## calcite calcium carbonate
PBE results
remark: without LO-TO splitting
highest zone-center phonon frequency: 1399 cm-1
experiment: CaCO3 (calcite, R-3c): highest zone-centre phonon 1440 cm⁻¹ (powder, film, micro-Raman)

## ordered PbS<sub>0.5</sub>Se<sub>0.5</sub> (space group P4/nmm, No. 129)
LDA results
volume: 25.8 Å³/atom